| compound | space group | system | method | remark | result | observed |
|---|---|---|---|---|---|---|
| Hg<sub>3</sub>CdS<sub>4</sub> | Pmn2<sub>1</sub> | zinc substitutional on cadmium, 1-in-4 replacement | evGW@r2SCAN | - | theoretical largest energy gap near the Fermi level 0.451 eV; theoretical energy of the lowest unoccupied state relative to the highest occupied state 0.451 eV | - |
| Zn<sub>2</sub>Mg<sub>2</sub>Se<sub>3</sub>Te | Cm | neutral tellurium-site vacancy, cell size N<sub>atoms</sub> = 32 | DFT-HSE06 | - | theoretical largest energy gap near the Fermi level 2.425 eV; theoretical energy of the lowest unoccupied state relative to the highest occupied state 2.425 eV | - |
| SrBaS<sub>2</sub>O<sub>8</sub> | P-3m1 | tellurium substitutional on sulfur, 1-in-6 replacement | DD-RSH-CAM | - | theoretical largest energy gap near the Fermi level 8.919 eV; theoretical energy of the lowest unoccupied state relative to the highest occupied state 8.919 eV | - |
| SnK<sub>2</sub>Se<sub>3</sub> | P-1 | - | DFT-r2SCAN | - | theoretical largest energy gap near the Fermi level 2.148 eV; theoretical energy of the lowest unoccupied state relative to the highest occupied state 2.148 eV | - |
| Na2Li2RuO4 | C2/m | Pt substituting for Li, 1 in 6 | DFT-PBEsol | not the ground state; doubtful | theoretical largest energy gap near the Fermi level 0.403 eV | - |
| Y<sub>2</sub>BaO<sub>4</sub> | Fd-3m | neutral yttrium self-interstitial, cell size N<sub>atoms</sub> = 28 | DFT-HSE06 | doubtful: a hybrid seldom loses a moment, so this one has probably kept a false state from its start | theoretical largest energy gap near the Fermi level 3.515 eV; theoretical energy of the lowest unoccupied state relative to the highest occupied state 0.000 eV; total magnetization of the cell 0.000 μB; maximum atom-resolved spin moment 0.009 μB | - |
| PbBa<sub>2</sub>B<sub>6</sub>O<sub>12</sub> | R-3 | neutral lead antisite on the barium site, cell size N<sub>atoms</sub> = 42 | DFT-PBEsol | - | theoretical largest energy gap near the Fermi level 3.621 eV; theoretical energy of the lowest unoccupied state relative to the highest occupied state 3.621 eV | - |
| Pb<sub>2</sub>RbBr<sub>5</sub> | I4/mcm | - | r2SCAN+rVV10 | - | theoretical largest energy gap near the Fermi level 3.349 eV; theoretical energy of the lowest unoccupied state relative to the highest occupied state 3.349 eV | optical gap = 3.42 eV (polarized optical absorption edge) |